First-principles data

With DFT (PBEsol), we obtain for Be4InIr [F-43m] a formation energy of -0.3 eV/atom.
Calculations on Hf5VPd4 [Cmmm] with DFT (PBEsol) (remark: doubtful: the cell and its end members may not have kept one structure) yield an energy of mixing from V3Pd2 and Hf3Pd2 in the I4/mmm structure of 19.17 meV/atom.
Calculations on AlB2-type HfB2 [P6/mmm] (-1% uniaxial strain along [1-100]) with DFT (r2SCAN) yield a lattice constant a of 3.113 Å, a lattice constant c of 3.490 Å, a density of 11.29 g/cm³, a mean distance to the nearest neighbour of 2.028 Å, a shortest distance from Hf to its first shell of neighbours of 2.502 Å and a longest distance from Hf to its first shell of neighbours of 2.512 Å. When unstrained HfB2 (AlB2 type, P6/mmm) is measured, the density is 11.2 g/cm³ (X-ray density). When unstrained HfB2 (hexagonal, P6/mmm) is measured, a = 3.141 Å.
With DFT (PBEsol), we obtain for SrSi2 [P63/mmc] a formation energy of -0.4 eV/atom. In the lab, SrSi2 (I41/amd) shows a formation enthalpy of -120.9 kJ/mol (298 K, Knudsen effusion mass spectrometry and weight loss).